Calculated properties

GeLu₂O₅ (Pnnm)
functional: HSE06, on the structure from r2SCANh
high-frequency dielectric constant (HSE06): 2.93

Ruddlesden–Popper O₇Sr₃Ti₂
functional: HSE06, on the structure from r2SCAN
high-frequency dielectric constant (HSE06): 4.51
lab value: electronic permittivity = 4.7 (powder, infrared reflectivity fit)